Al5GaSb6 [Cm] was studied in DFT (r2SCAN), where its lattice constant a equals 7.563 angstrom, its lattice parameter b equals 13.10 angstrom, its c-axis length equals 7.563 angstrom, its density equals 4.396 g/cm³, its average nearest-neighbor distance equals 2.670 angstrom and its conventional unit cell angle β equals 109.5 °. A (0001) slab of trisilicon tetranitride (~7 Å thick, outermost N replaced by As) was studied in DFT (LDA), where its calculated bandgap energy equals 1.13 eV. a (110)-oriented Fe2CoNi surface [P4/mmm, #123] (film thickness 8.2 Å) was studied in DFT (LDA), where its density of states within about 0.2 eV of the Fermi energy equals 0.939 states/eV per atom and its maximum spin magnetic moment on a single atom equals 2.847 Bohr magnetons. Sb_Ge in zinc-blende Si0.5Ge0.5 (site fraction 1/16) was studied in TPSS (remark: doubtful: it includes the strain energy of another functional's geometry), where its substitution energy E_sub equals 1.14 eV. Within DFT-PBE, Mo_Ta (site 2 of 2) in NiTiTa2O8 [Imm2, #44] (site fraction 1/6) is found to have a lattice constant a of 6.676 angstrom, a lattice parameter b of 6.690 angstrom, a c-axis length of 6.039 angstrom, a mean dopant–neighbour distance over the 6 closest atoms of 1.979 angstrom and an atomic volume change ΔΩ/Ω_0 of -0.899 %. Within PET-MAD-S 1.6 (machine-learned potential), Ta_Os in rutile osmium(IV) oxide (site fraction 1/8) is found to have a substitution energy E_sub of -5.13 eV. Within PET-OMat-S (machine-learned potential), ordered In0.5Al1.5BP3 [Cm, #8] is found to have a Voigt–Reuss–Hill shear modulus of 54.60 GPa, a VRH-averaged elastic modulus E of 136.8 GPa and a highest Γ-point phonon frequency of the simulation cell of 685.6 cm^-1. A two-dimensional structure of boron nitride [P-6m2, #187] (3-layer stack) was studied in rVV10, where its ionization potential (IP) equals 5.82 eV. Within DFT-PBE, disodium telluride [I4/mmm, #139] is found to have a highest Γ-point phonon frequency of the simulation cell of 195.6 cm^-1. Within DFT-PBEsol, a (0001) slab of AuAg3 (thickness: approx. 10 Å) is found to have a workfunction of 4.70 eV. Within revPBE, ordered Al0.75In0.25As [P-43m, #215] (remark: doubtful: it includes the strain energy of another functional's geometry) is found to have a ΔH_f of -0.42 eV per atom. As measured, PtO2 (P-3m1) has a = 3.08, c = 4.19 Å (hexagonal) and a density of 10.2 g/cm³. alpha-platinic oxide [P-3m1, #164] was studied in PBE+D3(BJ), where its lattice constant a equals 3.147 angstrom, its c-axis length equals 4.145 angstrom, its density equals 10.61 g/cm³, its average nearest-neighbor distance equals 2.045 angstrom and its mean interlayer d-spacing equals 4.145 angstrom. When Rb2NiF6 (Fm-3m) is measured, the volume is 16.83 Å³/atom (diffraction). Rb2NiF6 [Fm-3m] was studied in DFT (LDA), where its cell volume per atom equals 14.8 Å³/atom. Within DFT-PBE, Al_Si in Cr3Si-type trimolybdenum silicide (site fraction 1/8) is found to have a substitution energy E_sub of 0.22 eV. Experimentally, TaSi2 (P6222) has a volume of 14.47 Å³/atom (diffraction). C40 TaSi2 [P6222] was studied in DFT-PBE, where its cell volume per atom equals 14.7 Å³/atom. Within DFT (LDA), ordered Ge0.125Si0.875 [R3m, #160] is found to have a lattice constant a of 3.847 angstrom and a c-axis length of 37.60 angstrom.